Computed values

We ran r2SCAN+rVV10 on GePo (space group R3m) and found that its net moment is 0.0 μB/atom.
We ran r2SCAN+rVV10 on the (0001) surface plane of rhombohedral Ti2Te2S (space group R-3m, rhombohedral) and found that its work function is 4.8 eV.
We ran r²SCAN on the (5 1 0) surface plane of monoclinic Ni3Pt7 (space group C2/m, monoclinic) and found that its work function is 5.3 eV.
We ran r2SCAN+rVV10 on monoclinic Tl4RaSe7 (space group Pc, monoclinic) and found that its bulk modulus is 24 GPa.
When monoclinic Pb4MgSe5 (space group C2/m, monoclinic) (temperature: 300) is calculated with Boltzmann equation in r2SCAN+rVV10, the mean width of the phonons, as a share of their frequency, at 300 K by the Boltzmann equation in r2SCAN is 8.42 %.
We ran r²SCAN on the (10-10) surface of Ni11GaGe6O24 (space group P-3m1) and found that its surface energy is 1.3 J/m2.
We ran HSE on CuGeAsS (space group R3m) and found that its energy of formation is -0.3 eV/atom.
When the (01-12) surface plane of rhombohedral La3BiO2Se (space group R3m, rhombohedral) is calculated with r2SCAN+rVV10, the surface energy is 0.9 J/m2.
We ran HSE on Cu4TiS4 (space group I-42m) and found that its computed least direct gap is 2.80 eV, its density is 4.48 g/cm³ and its energy above competing phases is -63 meV/atom.
We ran r2SCAN+U on Cs7Cu7O12(O2)2 (space group Cmcm) and found that its bulk modulus is 19 GPa.
We ran r²SCAN on monoclinic Hf3Zr2NbN6 (space group C2/m, monoclinic) and found that its shear modulus is 157 GPa and its Young's modulus is 396 GPa.
When RaBa (space group Cmcm) is calculated with r²SCAN, the net moment is 0.0 μB/atom.
We ran r2SCAN+rVV10 on orthorhombic titanyl nitrate (space group Cmc21, orthorhombic) and found that its shear modulus is 9 GPa and its Young's modulus is 25 GPa.
We ran r2SCAN+U on tetragonal LiFe2GaRh2O8 (space group P43212, tetragonal) and found that its density is 5.92 g/cm³ and its energy above competing phases is 15 meV/atom.
When NbGe2 (space group Fddd) (spin-orbit: if heavy) is calculated with linear response in r2SCAN, the electron-phonon coupling λ is 0.48. Measurements on NbGe2 (P6222) find an electron–phonon coupling constant of 0.51 (by McMillan's formula from the critical temperature, from the heat capacity, on a single crystal).
We ran r²SCAN on cubic YbSe2 (space group Pa-3, cubic) and found that its density is 6.72 g/cm³, its energy above competing phases is 154 meV/atom and its cohesive energy is 3.81 eV/atom.
We ran a calculation of effective masses (r2SCAN on HSE06's structure, without spin-orbit coupling) on Zn3Se2Cl2 (space group P-4m2) (remark: or more) and found that its hole mass in the heaviest direction is 50 mₑ.
When monoclinic As2Te2Se (space group P21/c, monoclinic) (temperature: 600, bands: hse06, carriers: electrons, doping: 19) is calculated with strained cells' levels (r2SCAN, without spin-orbit coupling), the electrons' deformation potential is 1.2 eV.
We ran AMSET without the carriers' screening of phonons (r2SCAN's bands fitted to HSE06's, with spin-orbit coupling) on tetragonal Ag2MgGeTe4 (space group I-42m, tetragonal) (temperature: 600, bands: hse06, carriers: electrons, doping: 19) and found that its mobility of electrons at 600 K by AMSET is 220 cm²/(V s), its mobility of electrons at 600 K by AMSET along the second-best axis is 220 cm²/(V s), its share of polar phonons in the pure crystal's scattering of electrons at 600 K is 91 %, its rate at which polar phonons scatter electrons in the pure crystal at 600 K is 32.7 per ps, its mobility with 10¹⁹ electrons per cm³ at 600 K by AMSET is 120 cm²/(V s) and its conductivity with 10¹⁹ electrons per cm³ at 600 K by AMSET is 193 S/cm.
When wolframite-type iron orthoniobate is calculated with r2SCAN+U, the energy of formation is -2.5 eV/atom.
When orthorhombic GaAlN2 (space group Pna21, orthorhombic) is calculated with HISS, the computed band gap by HISS is 5.32 eV and the computed excess of the least direct gap over the band gap by HISS is 0.00 eV.
We ran at 0 K, r2SCAN on triclinic BaLaSn2SiP3S12 (space group P1, triclinic) and found that its largest clamped Pockels coefficient r is 15.58 pm/V, its largest clamped n³r is 223.8 pm/V and its largest clamped n³r over the permittivity along the field is 8.27 pm/V.
We ran Boltzmann equation in PET-MAD, on a structure that the potential relaxed and DFT didn't on cubic RhSbTe (space group P213, cubic) (temperature: 300) and found that its mean lattice thermal conductivity at 300 K by the Boltzmann equation in a learned potential is 17.70 W/(m K), its lattice thermal conductivity in its best direction at 300 K by the Boltzmann equation in a learned potential is 17.70 W/(m K), its lattice thermal conductivity in its worst direction at 300 K by the Boltzmann equation in a learned potential is 17.70 W/(m K), its ratio of the best direction's lattice thermal conductivity to the worst's at 300 K by the Boltzmann equation in a learned potential is 1.00, its mean lattice thermal conductivity with one isotope of each element at 300 K by the Boltzmann equation in a learned potential is 18.58 W/(m K) and its mean width of the phonons, as a share of their frequency, at 300 K by the Boltzmann equation in a learned potential is 0.24 %.
When the (1 1 4) surface plane of tetragonal Mn3Al5 (space group I4/mmm, tetragonal) is calculated with r²SCAN, the work function is 4.5 eV.
When Ti4Be5Si3 (space group Pm) (spin-orbit: if heavy) is calculated with phonons alone in r2SCAN, at 300 K, the phonon-limited resistivity at 300 K is 32.94 μΩ cm and the mean free path of electrons at 300 K in r2SCAN, with any correction for spin-orbit coupling is 5.6 nm.
We ran HSEsol on Th3Sb4 (space group I-43d) and found that its volume is 29 Å³/atom. In experiments on Th3Sb4 (I-43d), the volume is 29.51 Å³/atom (diffraction).
When the (201) surface of Cs4Te3S3 (space group P21/m) is calculated with r2SCAN+rVV10, the ionization energy is 3.9 eV.
We ran r²SCAN on La3ScAlS7 (space group P63) and found that its volume is 24 Å³/atom.
We ran r2SCAN+DMFT at 600 K on orthorhombic SrLaRh2O6 (space group Pmn21, orthorhombic) (double counting: following, bands: r2scan, kelvin: 600) and found that its resistivity's change with a tenth of the assumed scattering rate is 59 %.
When cubic CsBaSb (space group P-43m, cubic) is calculated with r²SCAN, the energy of formation is -0.9 eV/atom.
When orthorhombic Pd5Cu2In2 (space group Cmmm, orthorhombic) is calculated with r²SCAN, the energy above competing phases is 27 meV/atom and the states at Fermi level is 0.26 per eV per atom.
When orthorhombic TiTe5 (space group Cmcm, orthorhombic) is calculated with r2SCAN, intrinsic part, bands filled at 300 K, the spin Hall conductivity in r2SCAN with the spin along its own flow is 107 ħ/e S/cm and the spin Hall conductivity in r2SCAN is 80 ħ/e S/cm.